DFT (PBEsol) predicts that Fe6Cu3PdNi2 in No. 123 (-0.75% biaxial strain in the (001) plane) has a volume of 11 Å³ per atom.

GAM predicts that Ag4Sn in No. 12 (+3.6% biaxial strain in the (100) plane) has a volume of 20 Å³ per atom.

rev-vdW-DF2 gives SbTe in No. 164 a volume of 32 Å³ per atom.

BEEF-vdW predicts that Ni3Al (trinickel aluminide) in No. 65 has a volume of 12 Å³ per atom.

DFT (PBEsol) predicts that In7PAs2Sb4 in No. 160 has a volume of 31 Å³ per atom.

rev-vdW-DF2 gives 4Hb-tantalum diselenide in No. 194 (+1.2% biaxial strain in the (10-10) plane) a volume of 22 Å³ per atom. As measured, unstrained TaSe2 (P63/mmc) has a volume of 21.75 Å³/atom (diffraction).

DFT (PBEsol) gives YSc4BN6 in No. 10 a volume of 11 Å³ per atom.

PET-OMat-S+D3(BJ) (machine-learned potential) predicts that Cs2TlAlCl6 in No. 225 (+1.5% biaxial strain in the (111) plane) has a volume of 31 Å³ per atom.

r2SCAN meta-GGA gives Mg2LaSbO6 in No. 146 a volume of 12 Å³ per atom.

DFT (PBEsol) predicts that Pt4GeS4Se in No. 160 has a volume of 16 Å³ per atom.

MACE-MPA-0 (machine-learned potential) gives Fe2PtNiN in No. 123 (at 5 GPa) a volume of 11 Å³ per atom.

GFN1-xTB (tight binding) predicts that 3R-molybdenum diselenide (-2% uniaxial strain along [0001]) (remark: doubtful: it relaxed to a cell whose proportions differ from the given one's by over 8%) has a volume of 20 Å³ per atom.

r2SCAN meta-GGA predicts that Pb4CdS4Te in No. 87 has a volume of 27 Å³ per atom.

MACE-MPA-0 (machine-learned potential) gives Ti3Ru5 in No. 65 a volume of 14 Å³ per atom.

r2SCAN meta-GGA gives CrTi2NbN4 in No. 119 a volume of 10 Å³ per atom.

DFT (PBEsol) predicts that K2MgGeS4 in No. 121 has a volume of 23 Å³ per atom.

DFT-LDA gives COS (carbon oxysulfide) in No. 160 (at 2 GPa) a volume of 16 Å³ per atom.

DFT (PBEsol) gives cubic Laves phase YCo2 a volume of 15 Å³ per atom. When it is measured, the volume is 15.65 Å³/atom (diffraction).

SevenNet-l3i5 (machine-learned potential) predicts that Pd3Cu3Au2 in Cmmm (-1% biaxial strain in the (001) plane) has a volume of 15 Å³ per atom.

DFT-LDA predicts that CsGaCl3 in No. 221 (started as P1) has a volume of 25 Å³ per atom.

DFT (PBEsol) gives RbInBiH in P3m1 a volume of 30 Å³ per atom.

r2SCAN+D3(BJ) predicts that FeNb2S6 in No. 8 (+0.8% uniaxial strain along [010]) has a volume of 18 Å³ per atom.

r2SCAN meta-GGA gives BiTaO4 (bismuth tantalate) in No. 63 a volume of 18 Å³ per atom. Measurements on BiTaO4 (Pnna) find a volume of 13.72 Å³/atom (diffraction).

DFT (PBEsol) predicts that Ge6Si3C in R3m (+1.2% biaxial strain in the (0001) plane) has a volume of 20 Å³ per atom.